Calculated properties

## Sc<sub>2</sub>S<sub>2</sub>Te [Immm, No. 71], (001) biaxial strain, ε = +1.5%
GLLB-SC results
electron effective mass: 0.68 m_0

## CuAgCdSiSe<sub>2</sub>Te<sub>2</sub> [Ama2, No. 40]
PET-OMat-S+D3(BJ) (machine-learned potential) results
E<sub>form</sub>: -0.2 eV atom⁻¹

## Hf<sub>2</sub>NiSi<sub>2</sub> [C2/m, No. 12], (001) biaxial strain, ε = -2.4%
r2SCAN meta-GGA results
mean atomic volume: 15 A^3/atom

## CsRbBi<sub>2</sub>O<sub>5</sub> [P1, No. 1]
HSE06 hybrid DFT results
calculated E<sub>g</sub> (direct): 2.254 eV

## BeAl<sub>2</sub>SiN<sub>4</sub> [I-42m, No. 121]
PET-OMat-S (machine-learned potential) results
Voigt–Reuss–Hill shear modulus: 141.4 GPa
Hill Young's modulus E<sub>H</sub>: 344.4 GPa
elastic modulus C<sub>11</sub>: 317.1 GPa
elastic modulus C<sub>12</sub>: 141.3 GPa
elastic modulus C<sub>13</sub>: 144.2 GPa
elastic modulus C<sub>33</sub>: 341.1 GPa

## AuInSTe [R3m, No. 160]
r2SCAN meta-GGA results
E<sub>form</sub>: -0.3 eV atom⁻¹

## BeZn<sub>3</sub>TeS<sub>3</sub> [R3m, No. 160], Cm ordering, 50% unlike pairs
r2SCAN meta-GGA results
mean atomic volume: 20 A^3/atom

## Ca3In2As4 [C2/m]
DFT (PBEsol) results
Voigt–Reuss–Hill shear modulus: 21.33 GPa
Hill Young's modulus E<sub>H</sub>: 55.38 GPa
ν (Hill average): 0.298
aggregate compressional wave velocity V<sub>P</sub>: 3.907 km/s
v<sub>t</sub> (polycrystal): 2.095 km/s
θ<sub>D</sub> from elastic constants: 239.3 K

## HfZrSnO6 [I4mm]
r2SCAN meta-GGA results
mean atomic volume: 11 A^3/atom

## BaSrHgGe [F-43m, No. 216]
HSE06 hybrid DFT results
calculated E<sub>g</sub> (direct): 0.637 eV

## Pb<sub>4</sub>CdS<sub>2</sub>Se<sub>3</sub> [R3m, No. 160], under 8 GPa
DFT (PBEsol) results
mean atomic volume: 23 A^3/atom

## BaC<sub>4</sub>O<sub>4</sub> [I4<sub>1</sub>/amd, No. 141]
HSE06 hybrid DFT results
mean atomic volume: 17 A^3/atom
expt.: BaC4O4 (I4/mcm): volume 13.94 Å³/atom (diffraction)

## GeCu<sub>2</sub>O<sub>4</sub> [C2/c, No. 15], (110) biaxial strain, ε = -0.5%
r2SCAN meta-GGA results
maximum local spin moment: 0.665 μ_B
E<sub>strained</sub> − E<sub>unstrained</sub>: 0.503 meV atom⁻¹
avg. in-plane stress (+ = tension): -0.818 GPa
expt.: unstrained GeCu2O4 (I41/amd): ordered moment 0.89 μB (for Cu, 2 K, neutron powder diffraction)

## Zr<sub>2</sub>Te [Cmcm, No. 63], (010) biaxial strain, ε = +3%
HSE06 hybrid DFT results
calculated band gap: 0.0 eV

## W<sub>2</sub>Ti<sub>3</sub>C<sub>5</sub> [R-3m, No. 166]
r2SCAN-L results
remark: doubtful: it includes the strain energy of another functional's geometry
E<sub>form</sub>: -0.6 eV atom⁻¹

## V4Mo3Ru2 [P-3m1]
AM05 results
mean atomic volume: 14 A^3/atom